DFT results

- ordered Mg0.4Cd0.6S0.6Se0.4 [Cm]: DFT-r2SCAN a 7.213 Å, unit-cell edge length b 4.164 Å, c-axis length 17.25 Å
- GdAl2Si2 [P-3m1]: DFT-PBEsol a 4.179 Å, c-axis length 6.550 Å, mass density 4.482 g/cm^3, average nearest-neighbour interatomic distance 2.587 Å, smallest interatomic separation 2.497 Å; vs experiment: a = 4.194, c = 6.651 Å (diffraction)
- lanthanum manganese iron silicide LaMnFeSi2 [I-4m2]: DFT-r2SCAN (remark: doubtful: the cell may not be fully relaxed) a 4.149 Å, c-axis length 10.17 Å
- intermetallic CrRuIr6 [P4/mmm], Ni atom occupying a Ru lattice site, substitution level 1/4: DFT-r2SCAN (remark: doubtful) a 5.391 Å, c-axis length 3.817 Å, mean dopant-site bond length (CN = 12) 2.701 Å, volumetric strain based on volume per atom -0.556 %
- calcium iridium nickel phosphide CaIrNiP2 [I-4m2]: DFT-r2SCAN a 3.971 Å, c-axis length 9.553 Å
- titanium silver sulfide Ti3Ag3S8 [R-3m]: DFT-r2SCAN a 7.189 Å, c-axis length 18.86 Å
- scheelite-type CaMoO4 [I41/a], P substituting for O, 1 in 16: DFT-HSE06 a 5.365 Å, c-axis length 11.82 Å, average distance from the dopant site to its nearest neighbor 2.231 Å, volumetric strain based on volume per atom 7.949 %
- WO3 [P4/nmm]: DFT-r2SCAN a 5.327 Å, c-axis length 3.949 Å; vs experiment: a = 5.25, c = 3.915 Å (tetragonal, above 700 °C)